| crystal | space group | case | functional | remark | result | experimental value |
|---|---|---|---|---|---|---|
| Ti-Co-Cu compound TiCo₄Cu | F4̄3m | using the TiCo₄Pt cell parameters | r²SCAN | doubtful | net spin moment 0.95 μ_B/atom | - |
| Ag3InP2O8 | C2/m | +3% biaxial strain in the (001) plane | GGA-PBEsol | - | me* 0.43 mₑ | - |
| Ni-Pd-Cu-In compound Ni₂PdCuIn₈ | P422 | - | GGA-PBEsol | - | shear sound speed (polycrystalline) 1.667 km s⁻¹; Debye temperature from elastic constants 210.8 K | - |
| GaBAs₂ | P4̄m2 | - | MACE-MPA-0 (machine-learned potential) | - | GH 40.05 GPa; VRH Young's modulus 102.9 GPa; C11 138.0 GPa; C12 27.45 GPa; C13 62.65 GPa; C33 144.0 GPa | - |
| Mg-Au-Ag compound Mg₃AuAg₂ | P4/mmm | - | HSE | - | calculated electronic band gap 0.00 eV | - |
| BaCoO₂ (barium cobalt oxide) | Cmme | (010)-plane biaxial strain: -1.5% | rigid-ion Morse (force field) | - | strain energy Es 4.708 meV/atom; average in-plane normal stress (+ tensile, − compressive) -3.433 GPa | - |
| Mg₂HgZnS₄ (magnesium mercury zinc sulfide) | I4̄2m | shear strain of +0.75% between the [100] and [001] directions | GGA-PBEsol | - | me* 0.19 mₑ | - |
| C₆Br₆ | P2₁/c | (100)-plane biaxial strain: +0.75% | r²SCAN50 | - | calculated electronic band gap 6.27 eV | - |
| defect chalcopyrite mercury selenogallate | - | uniaxially strained by +1% along [001] | HSE06@PBE | - | calculated electronic band gap 1.77 eV | unstrained HgGa2Se4 (defect chalcopyrite, I-4): band gap 1.95 eV (298 K) |
| Zr-Ti-Sn-Pb compound Zr₃Ti₃Sn₂Pb | P6̄2m | - | HSE | - | E_f -0.42 eV atom⁻¹ | - |
| Mn₂RuAuSb₂ (manganese ruthenium gold antimonide) | P4̄m2 | - | GGA-PBEsol | - | net spin moment 1.18 μ_B/atom | - |
| ZrCoCu4 | F-43m | - | MACE-MPA-0 (machine-learned potential) | - | incompressibility 152 GPa | - |
| β-indium(II) selenide | - | - | GW (G₀W₀@PBE) | - | calculated lowest direct bandgap 1.095 eV | band gap 1.27 eV (300 K, optical absorption) |
| C16H10ZnN4O2 | P-1 | - | LDA | doubtful: it includes the strain energy of another functional's geometry | E_f -0.12 eV atom⁻¹ | - |
| ordered Mg₀.₄Cd₀.₆S | I4̄m2 | - | MS1 | - | calculated electronic band gap 2.41 eV | - |
| MoClI3 | P63mc | - | rev-vdW-DF2 | - | net spin moment 0.40 μ_B/atom | - |
| Nb₂TiO₆ (niobium titanium oxide) | C2/c | - | MACE-MPA-0 (machine-learned potential) | - | cell volume per atom 11.4 Å^3/atom | - |
| niobium diboride (NbB₂) | P6₃/mmc | using the WB₂ cell parameters | LDA (VWN) | - | DOS within ~0.4 eV of EF 0.126 states/eV per atom | - |
| MgHCl | P6₃/mmc | (112̄0)-plane biaxial strain: +2.25% | B3LYP | - | calculated lowest direct bandgap 4.550 eV | - |
| Nb2Sn3Pb | Fdd2 | - | GGA-PBEsol | - | cell volume per atom 22.3 Å^3/atom | - |
| MgInSnSb | P4mm | +0.75% uniaxial strain along [001] | GGA-PBEsol | doubtful | DOS within ~0.2 eV of EF 0.423 states/eV per atom; mean Fermi speed 9.367 10⁵ m/s | - |
| BaHfSn₂O₆ (barium hafnium tin oxide) | P4mm | - | HSE | doubtful: it includes the strain energy of another functional's geometry | E_f -2.41 eV atom⁻¹ | - |
| sodium iron trifluoride (NaFeF₃) | Cmcm | uniaxially strained by +1% along [010] | LDA | - | net spin moment 0.80 μ_B/atom | - |
| La-Ag-In-Ga compound LaAgInGa₂ | Imm2 | - | r²SCAN | - | E_f -0.52 eV atom⁻¹ | - |
| In₃Se₂S | P3m1 | - | MS-PBEl | - | me* 0.15 mₑ | - |
| MoNi3 | P63/mmc | - | r²SCAN | - | incompressibility 251 GPa | - |
| Fe-Co-Al compound FeCo₃Al₂ | P4/mmm | +1% strain along the [001] axis, no transverse cell relaxation | r²SCAN | - | DOS within ~0.2 eV of EF 0.258 states/eV per atom; spin polarization near EF 12.82 %; maximum local spin moment 3.130 μ_B | - |
| Pb₄ZnS₄Se | R3m | - | r²SCAN | - | cell volume per atom 25.3 Å^3/atom | - |
| V₂CO | P6₃/mmc | shear strain of +2.4% between the [0001] and [11̄00] directions | HISS | - | calculated electronic band gap 0.00 eV | - |
| In₅BP₅Sb | Pmm2 | - | GGA-PBEsol | - | cell volume per atom 23.9 Å^3/atom | - |
| KCO₂H | Cmcm | - | HSE | - | maximum distance from K to its first-shell neighbors 3.524 angstrom | - |
| ordered NaSe₀.₅S₀.₅ | P6₃mc | +1.6% equibiaxial strain in (101̄0), other strain components zero | HSE | - | calculated electronic band gap 1.83 eV | - |